Task: estimate the LDA result for the (11-20) surface of AlBN2 [R3m] (8.6 Å film).
Answer: ionization energy 5.31 eV

Q: What does HSE06@PBE give for a neutral Nb-on-Ta antisite (NbTa) in rhombohedral Ag2TaNbO6 [#148] (40 atoms per supercell)?
A: The theoretical max. energy gap near E_F is 3.318 eV and the theoretical energy separation between the highest filled and lowest empty states is 3.318 eV.

Q: What does r2SCAN give for a two-dimensional (2D) nanosheet of trigonal HfSSe [#156] (N = 2 layers) (remark: doubtful)?
A: The EA is 5.00 eV.

Q: What does r2SCAN give for trigonal In3NP2 [#156]?
A: The formation energy from the elements is -0.11 eV per atom.

Q: What does PBE+D3(BJ) give for a sheet of WMoO4 [Cm] (2 layers)?
A: The average distance from each atom to its closest neighbor is 2.037 Å, the thickness t measured between outermost atomic centres is 7.500 Å and the mean interlayer spacing ⟨d⟩ is 5.031 Å.

Task: estimate the LDA result for a neutral P-on-N antisite (next to 1 Al) in InAl2N2P [P3m1] (24-atom cell, from the pure elements) (remark: doubtful: it includes the strain energy of another functional's geometry).
Answer: defect formation enthalpy ΔH_f 1.69 eV

Task: estimate the rev-vdW-DF2 result for a two-dimensional (2D) nanosheet of orthorhombic SnO [#31] (N = 4 layers).
Answer: average distance from each atom to its closest neighbor 2.149 Å, thickness t measured between outermost atomic centres 20.39 Å and mean interlayer spacing ⟨d⟩ 5.901 Å

Q: What does PBEsol give for the (11-20) surface of NaCrSe2 [R-3m] (7.4 Å film)?
A: The surface energy per unit area is 0.74 J/m2.

Task: estimate the PBE result for Cd substituting for Sn in Ni3Sn [P63/mmc] (1 in 6) (remark: doubtful).
Answer: density of states within about 0.4 eV of the Fermi energy 0.828 states/eV per atom

Task: estimate the PBEsol result for a neutral F interstitial in GeSi3 [R3m] (32-atom cell, Si-rich).
Answer: defect formation enthalpy ΔH_f -1.54 eV

Q: What does HSE06 give for the (10-10) surface of Al2InGa3Sb6 [P31m] (19.7 Å film)?
A: The ionization energy is 4.93 eV.

Task: estimate the PBEsol result for orthorhombic MgZn4S5 [#44].
Answer: average electronic part of the relative permittivity 5.652 and n_avg (long-wavelength limit, mean over directions) 2.377

Task: estimate the LDA result for the (11-20) surface of SiGe [R-3m] (9.9 Å film, hydrogen-capped).
Answer: ionization energy 4.61 eV

Q: What does vdW-DF-C09 give for the orthorhombic ScVSi4(110) surface [#22] (4.2 Å thick film)?
A: The density of states within about 0.2 eV of the Fermi energy is 0.579 states/eV per atom.

Task: estimate the RPBE+D3 result for the (111) surface of diamond (C) (hydrogen-terminated film, 6.2 Å thick).
Answer: ionization energy 3.73 eV

Q: What does LDA give for Pb substituting for In (site 3 of 3) in La2CoIn8 [P4/mmm] (6.25% Pb)?
A: The density of states within about 0.4 eV of the Fermi energy is 0.478 states/eV per atom.

Task: estimate the PBE result for a sheet of HfVS4 [P2/m] (1 layer).
Answer: electron work function 5.93 eV

Q: What does r2SCAN+rVV10 give for a two-dimensional (2D) nanosheet of monoclinic WMoS3Se [#6] (thickness 1 layer) (remark: doubtful)?
A: The ionization energy is 6.05 eV.

Q: What does PET-OMAD-S (machine-learned potential) give for orthorhombic LaInO3 [#62]?
A: The average volume per atom is 14.2 Å3/atom.
When it is measured, the volume is 13.97 Å³/atom (295 K, diffraction).

Q: What does MACE-MPA-0 (machine-learned potential) give for Hf2ZrW3N6 [P3]?
A: The Voigt–Reuss–Hill shear modulus is 50.89 GPa, the VRH-averaged elastic modulus E is 142.7 GPa, the maximum zone-centre vibrational frequency of the computational cell is 542.4 cm^-1, the mixing energy relative to ZrWN2 and HfWN2 in the P3 structure is -6.075 meV atom⁻¹ and the Hill-averaged Poisson ratio is 0.402.

Q: What does PBE give for tetragonal Tl2FeGeTe4 [#121]?
A: The largest local magnetic moment (spin contribution) is 3.086 Bohr magnetons.

Task: estimate the r2SCAN result for cubic La4Mg3Zn [#229].
Answer: density of states within about 0.4 eV of the Fermi energy 0.952 states/eV per atom

Q: What does PBEsol give for tetragonal ScInN2 [#123]?
A: The formation energy from the elements is -0.90 eV per atom.

Task: estimate the PBEsol result for the trigonal YSc2N3(10-10) surface [#164] (5.6 Å thick film).
Answer: average distance from each atom to its closest neighbor 2.018 Å, slab thickness d between the centres of the outermost atoms 4.145 Å and minimum nearest-neighbour distance 1.973 Å